[HSE06@PBE] AlN: calculated bandgap energy = 5.54 eV; vs lab value: band gap 6.2 eV (adamantine, 300 K)
[DFT (r2SCAN)] beta-Sn3N4 in P63/m: electron effective mass m* = 0.11 m0
[DFT (r2SCAN)] RuNi in R-3m, rhombohedral, (10-10) surface plane, 6.0 Å thick layer: average DOS within approximately ±0.2 eV of the Fermi level = 1.714 states/eV per atom
[DFT-PBEsol] Ge7Si in Amm2, orthorhombic, neutral Si monovacancy, 32-atom supercell, Ge-rich conditions (remark: doubtful): formation enthalpy = 2.32 eV
[DFT (LDA)] WGeSi, (110) film, about 9 Å thick, with Pt for the outermost Ge: average DOS within approximately ±0.2 eV of the Fermi level = 0.635 states/eV per atom
[HSE06@PBE] rock-salt BaO in Fm-3m, cubic, (110) surface plane, 9.9 Å thick layer: calculated bandgap energy = 2.65 eV; vs lab value: bulk BaO (Fm-3m): band gap 3.8 eV
[DFT-PBE] Ga3AlO6 in Cm, monoclinic, neutral antisite Al on the Ga sublattice (site 3 of 3), simulation box of 30 atoms: average nearest-neighbor outward relaxation at the defect site = -0.071 Å, maximum host-atom displacement Δr_max = 0.076 Å
[WC] γ-CuTi-type ZrAg, In substituting for Ag, sublattice concentration 1/16: average DOS within approximately ±0.4 eV of the Fermi level = 0.560 states/eV per atom
[DFT-PBE] BeFeCoSi in F-43m, (110) surface, 5.6 Å film (remark: doubtful: it includes the strain energy of another functional's geometry): surface energy γ = 2.80 J m-2
[MACE-MPA-0 (machine-learned potential)] FeB-type TiSi in Pnma, (100) surface, 9.8 Å film: surface energy γ = 2.29 J m-2
[mBJ] Ga2AlBAs4 in Pm: electron effective mass m* = 0.24 m0
[optB88-vdW] Si6CGe5 in P3m1, trigonal: average DOS within approximately ±0.4 eV of the Fermi level = 0.075 states/eV per atom
[PET-OMat-S+D3(BJ) (machine-learned potential)] BiSbI6, freestanding sheet: in-plane ⟨Y_2D⟩ = 13.16 N/m
[DFT-PBE] Ga5AlN6 in P3m1, trigonal, Pb substituting for Ga (site 5 of 5), sublattice concentration 1/20: substitution energy = 4.45 eV
[rSCAN] Al4P3As in Cm, monoclinic, (010) surface plane, 5.9 Å thick layer (remark: doubtful: it includes the strain energy of another functional's geometry): surface energy γ = 1.04 J m-2
[DFT (r2SCAN)] SnSi5 in Imm2, orthorhombic, Al substituting for Si (next to 4 Si), 4% Al-doped: lattice parameter a = 3.967 Å, lattice parameter b = 11.95 Å, c-axis lattice parameter = 5.666 Å, average bond length at the dopant site (4 nearest neighbors) = 2.440 Å, per-atom volume change ΔV/V_0 = 0.868 %
[DFT (r2SCAN)] GaS in R-3m, rhombohedral: calculated minimum direct band gap = 2.014 eV; vs lab value: GaS (3-layer polytype, R-3m): band gap 2.55 eV (film, room-temperature photoluminescence)
[DFT-PBE] CdSnO3 in C2/m, monoclinic (remark: without LO-TO splitting): top zone-centre optical mode = 603 cm⁻¹
[MACE-MPA-0 (machine-learned potential)] GaAlO3 in R-3, rhombohedral: formation enthalpy = -2.58 eV/atom
[vdW-DF-cx] CdI2-type MgBr2, Se substituting for Br, doped at 1 in 18, biaxially strained by -0.5% in the (0001) plane: total spin magnetic moment of the cell = 1 μ_B, largest local magnetic moment (spin contribution) = 0.714 μ_B
[DFT (r2SCAN)] ScAlCl6 in R-3, rhombohedral, Hg substituting for Al, sublattice concentration 1/4: total spin magnetic moment of the cell = 1 μ_B, largest local magnetic moment (spin contribution) = 0.080 μ_B
[r²SCAN+D3(BJ)] TaWS4 in P-6m2: average DOS within approximately ±0.4 eV of the Fermi level = 0.334 states/eV per atom
[DFT-PBEsol] Ba2AgSb in Fm-3m: calculated bandgap energy = 0.17 eV
[PBE+D3(BJ)] HfTiSe2Te2 in P3m1, trigonal, neutral Se monovacancy (next to 3 Hf), simulation box of 24 atoms: average DOS within approximately ±0.4 eV of the Fermi level = 0.485 states/eV per atom